DFT results

revTPSS gives BaO2PbS (P4/mmm) (under 1.5 GPa pressure) a computed energy gap of 0.0 eV.

AM05 gives a 2D sheet of MoSTe (ε_biax = +2% in plane) (remark: doubtful) an electron affinity (EA) of 3.6 eV.

PET-MAD-S 1.6 (machine-learned potential) predicts that stishovite (silica) (P42/mnm) has a GH of 221.6 GPa, an aggregate Young's modulus Y (VRH) of 529.4 GPa, a C11 of 425.5 GPa, a C12 of 176.4 GPa, a C13 of 186.7 GPa and a C33 of 723.1 GPa. Experimentally, it has a shear modulus of 220 GPa (stishovite (rutile structure), 298 K, isotropic average), a Young's modulus of 531 GPa (ultrasonic sound velocities), a C11 of 453 GPa (stishovite (rutile structure), 298 K), a C12 of 211 GPa (stishovite (rutile structure), 298 K), a C13 of 203 GPa (stishovite (rutile structure), 298 K) and a C33 of 776 GPa (stishovite (rutile structure), 298 K).

DFT (LDA) gives IrTe2 (P-3m1) (+2% biaxial strain in the (0001) plane) an electronic DOS in a window of about ±0.2 eV centered on the Fermi energy of 0.615 states/eV per atom and a mean Fermi velocity ⟨vF⟩ of 5.602 10⁵ m/s.

PBE0@PBE predicts that zirconium silicate (Pmma) has a computed smallest direct gap of 6.704 eV.

PBE+U predicts that ErGdMn12P7 (P-6) has a volume per atom of 13 Å^3/atom.

DFT-HSE06 gives Ba2ZrSnO6 (Fm-3m) a computed energy gap of 5.4 eV. When BaZr0.5Sn0.5O3 (alloy, Pm-3m) is measured, the band gap is 4.2 eV (UV-vis diffuse reflectance at room temperature).

DFT (LDA) gives Br6CoRu (P-31m) (remark: doubtful: the smearing may have much effect on the result) a net magnetic moment μ of 0.1 μB per atom.

DFT-PBE predicts that InN2Sc (P2/m) has a computed energy gap of 1.6 eV.

DFT-PBE predicts that GaIn2P3 (P3m1) (+2% biaxial (0001) strain at constant perpendicular cell length) has a strain energy of 8.397 meV atom⁻¹ and an average of the two in-plane principal stresses (tension taken as positive) of 2.801 GPa.

DFT-PBE predicts that zincblende zinc sulfide (ε_biax = -1% in the (001) plane) has a computed smallest direct gap of 2.365 eV. When unstrained ZnS (F-43m) is measured, the band gap is 3.7 eV (295 K, optical transmission).

DFT (LDA) predicts that a 2D sheet of CdMoO6Te (uniaxial strain εyy = +1.5%, y in-plane and ⊥ shortest lattice vector) has an ionization energy of 8.2 eV.